DFT results

Within r²SCAN, NaCoS2 (No. 166) is found to have an electronic dielectric permittivity εel (r2SCAN meta-GGA) of 9.76.
RbInSe2 (I-42d) was studied in r2SCAN+rVV10, where its density ρ equals 4.51 g/cm^3 and its cohesive energy of the solid equals 3.29 eV per atom.
Within r²SCAN, Ti2Fe2Co2InSn (No. 166) is found to have a V/N of 14 Å^3/atom.
Within HSE, Ba2CuAuAs2 (No. 164) is found to have a formation energy of -1.0 eV per atom.
Within r²SCAN, EuPtCd2 (Cmcm) is found to have a shear elastic modulus of 26 GPa and a Young's modulus E of 69 GPa.
PbSnO3 (lead metastannate) (No. 163) was studied in HSE, where its calculated minimum vertical gap between the valence and conduction bands equals 4.23 eV. When PbSnO3 (Fd-3m) is measured, the band gap is 2.8 eV (powder, UV-vis diffuse reflectance).
Within r²SCAN, Ti2ZnN (P63/mmc) is found to have a K0 of 153 GPa.
VOF2 (vanadium oxydifluoride) (No. 9) was studied in r2SCAN+U fit to orders, mean field, where its mean-field TC from exchange constants fitted to the energies of magnetic configurations equals 198 K.